Calculated properties

- Ti$_{2}$VMoN$_{2}$ (titanium vanadium molybdenum nitride) [Imm2], -3% uniaxial strain along [001]: PBEsol volume per atom 11 Å³/atom
- LaLuNb$_{2}$S$_{8}$ (lanthanum lutetium niobium sulfide) [I$\bar{4}$]: r²SCAN volume per atom 24 Å³/atom
- GaBAs2 [R3m], at 5 GPa: HSE06 volume per atom 17 Å³/atom
- ZnMoO4 [P2/c]: r²SCAN volume per atom 11 Å³/atom [measured: ZnMoO4 (P-1): volume 14.27 Å³/atom (diffraction)]
- La$_{4}$Fe$_{2}$Zn$_{2}$BC [I4/mmm]: PBEsol volume per atom 21 Å³/atom
- Lu$_{3}$InO$_{4}$F$_{4}$ [P1]: PBEsol volume per atom 13 Å³/atom
- SrZn$_{2}$AlSi (strontium zinc aluminum silicide) [C2]: AM05 volume per atom 19 Å³/atom
- Ni2GeO4 [Fd-3m], at 8 GPa: r²SCAN volume per atom 10 Å³/atom
- intermetallic Ta$_{2}$CuAgAl$_{2}$ [C2/m]: r²SCAN volume per atom 15 Å³/atom
- MgPt2In [I4/mmm], +3% biaxial strain in the (001) plane: PBEsol volume per atom 17 Å³/atom
- intermetallic Zr$_{6}$MoSn [Pm$\bar{3}$]: MS1 volume per atom 21 Å³/atom
- GaAl$_{3}$N$_{3}$P [Amm2]: r²SCAN volume per atom 13 Å³/atom
- Ag2CdGeS2Se2 [Fmm2]: PBEsol volume per atom 24 Å³/atom
- fluorite-type nickel disilicide: BEEF-vdW volume per atom 13 Å³/atom [measured: volume 13.17 Å³/atom (diffraction)]
- intermetallic NiSn$_{2}$ [Fm$\bar{3}$m]: MACE-MPA-0 (machine-learned potential) volume per atom 21 Å³/atom
- In3Te2 [C2/m]: HSE06 volume per atom 31 Å³/atom